First-principles data

Task: estimate the r2SCAN meta-GGA result for YAu₂ in P6/mmm, No. 191.
Answer: mean atomic volume 21.6 Å³ per atom

Task: estimate the r2SCAN+D4 result for Li₃MoCl₆ in Cm, No. 8.
Answer: computed band gap 2.36 eV

Q: What does r2SCAN meta-GGA give for Ho₃NSe₃ in C2/c, No. 15 (remark: 4f levels left out)?
A: The computed Eg (direct) is 1.91 eV.

Q: What does r2SCAN+D4 give for TeO2 in P-421m?
A: The density ρ is 5.17 g/cm^3 and the formation energy with respect to competing phases is 19 meV per atom.
In experiments on TeO2 (paratellurite, P41212), the density is 6 g/cm³ (293 K).

Task: estimate the r2SCAN meta-GGA result for NiAs-type NiSe.
Answer: mean atomic volume 16.1 Å³ per atom
As measured, NiSe (P63/mmc) has a volume of 15.51 Å³/atom (diffraction).

Q: What does r2SCAN meta-GGA give for CaEu₄N₃ in R-3m, No. 166 (remark: the magnetic order is undecided)?
A: The maximum local magnetic moment is 6.65 Bohr magnetons, the spontaneous magnetization is 1.89 T, the magnitude of the spin polarization at the Fermi level is 88 % and the energy of the lowest non-ferromagnetic order relative to the ferromagnetic state is 1 meV per magnetic atom.

Q: What does r2SCAN meta-GGA give for ordered Hf₀.₅Ti₀.₅O₂ in Pnc2, No. 30?
A: The density ρ is 7.13 g/cm^3, the formation energy with respect to competing phases is 26 meV per atom and the E_coh per atom is 7.27 eV atom⁻¹.
In the lab, Hf0.5Ti0.5O2 (Pbcn) shows a density of 7.21 g/cm³.

Task: estimate the r2SCAN meta-GGA result for KFe₃O₅ in R32, No. 155.
Answer: mean atomic volume 11.6 Å³ per atom

Q: What does r2SCAN meta-GGA give for LuAu₂Zn in R-3m, No. 166?
A: The mean atomic volume is 18.8 Å³ per atom.

Q: What does r2SCAN meta-GGA give for BaRh2SnSb in I4mm?
A: The density ρ is 7.90 g/cm^3, the E_coh per atom is 4.46 eV atom⁻¹ and the DOS(EF) is 0.59 per eV per atom.

Task: estimate the DFT (PBE) result for RbSbCl₆ in R-3, No. 148.
Answer: heat of formation -1.09 eV atom⁻¹

Q: What does DD-r2SCANH with spin-orbit coupling give for RbSbF6 in Fm-3m?
A: The DD-r²SCANH Eg(min. direct) − Eg(fundamental) is 0.00 eV.

Q: What does r2SCAN meta-GGA give for La₂Ga₃Si in P6/mmm, No. 191?
A: The density ρ is 6.16 g/cm^3, the formation energy with respect to competing phases is -9 meV per atom, the E_coh per atom is 4.34 eV atom⁻¹ and the DOS(EF) is 0.38 per eV per atom.

Task: estimate the r2SCAN+rVV10 result for HfSeS in R-3m, No. 166.
Answer: mean atomic volume 24.3 Å³ per atom

Q: What does r2SCAN+rVV10 give for KAuBr₃ in C2/m, No. 12?
A: The computed band gap is 0.58 eV.

Q: What does PBEsol+DMFT at 600 K give for Sr₂MnO₃(OH) in P2₁, No. 4 (double counting: following, kelvin: 600)?
A: The percentage of magnetic-ion-derived states at the poorer edge of the DMFT gap Eg, reported as 0 if Eg is zero or set by a wide band is 56 %.